compound & space group & system & method & remark & result & measured \\
\hline
AcAs & Fm-3m & - & r²SCAN+rVV10 & - & bulk elastic modulus 66 GPa & - \\
La2Te3 & Pnma & - & TASK & - & calculated TASK band gap indirectness (E_dir − E_g) 0.00 eV & - \\
ordered GaAs0.75P0.25 & P-43m & - & HSE06 & - & calculated band gap E_g 1.7 eV & GaAs0.75P0.25 (alloy, F-43m): band gap = 1.72 eV (film, photoluminescence) \\
coesite (SiO2) & - & temperature: 300 & r2SCAN & - & r2SCAN Boltzmann-transport lattice thermal conductivity κ_l along the best-conducting direction at room temperature 10.38 W m-1 K-1; mean κ_lat at room temperature with no phonon–isotope scattering (r2SCAN phonon BTE) 8.45 W m-1 K-1; fractional four-phonon contribution to the inverse lifetime of heat-carrying phonons at room temperature from Boltzmann transport theory at the r2SCAN level 16.0 %; κ-weighted median phonon MFP (r2SCAN, BTE, 300 K) 29.8 nm; lattice contribution to the thermal conductivity along a at room temperature (Boltzmann transport, r2SCAN functional) 9.13 W m-1 K-1; b-axis lattice thermal conductivity at room temperature from the Boltzmann transport equation with r2SCAN 6.47 W m-1 K-1 & SiO2 (quartz, P3121): thermal conductivity = 6.2 W/(m K) (in the basal plane) \\
ZnSi2S & R3m & - & r²SCAN+rVV10 & - & G 51 GPa; Young's modulus (Y) 128 GPa & - \\
Ga4Bi3Sb & I-42m & - & r2SCAN & - & G 27 GPa; Young's modulus (Y) 67 GPa & - \\
Pb2WO5 & C2/m & - & r²SCAN+U & - & formation energy from the elements -1.8 eV/atom & - \\
Ta2VRe2 & Cmcm & (100) surface & r2SCAN & - & work function φ 4.7 eV & - \\
AsTeSe4 & C2/m & - & r²SCAN+rVV10 & - & crystal density 5.73 g/cm^3; energy relative to competing phases 70 meV per atom; E_coh per atom 2.72 eV/atom; DOS at E_F 0.45 per eV per atom & - \\
MgPtSn & F-43m & - & PBEsol & - & average volume per atom 21 Å^3/atom & - \\
Bi17As2 & C2/m & - & r²SCAN+rVV10 & - & G 11 GPa; Young's modulus (Y) 29 GPa & - \\
InSnBi & P63/mmc & - & r²SCAN+rVV10 & - & bulk elastic modulus 48 GPa & - \\
Ag2Ge2Sb2Se5S & Pc & - & MPB, on r²SCAN with the gap of HSE06 & - & minimum pitch between two waveguides at 1550 nm 865 nm & - \\
NbS4 & P4/mcc & - & r2SCAN & - & bulk elastic modulus 76 GPa & - \\
ordered Ta0.5Nb0.5C & P4/mmm & - & r2SCAN & - & calculated band gap E_g 0.0 eV & - \\
Cs5CuNi2Al2O10 & P1 & - & r²SCAN+U & the magnetic order is undecided & site magnetic moment (max.) 0.86 Bohr magnetons; magnetic polarization J 0.00 T; energy of the lowest non-ferromagnetic order relative to the ferromagnetic state 0.0 meV per magnetic atom & - \\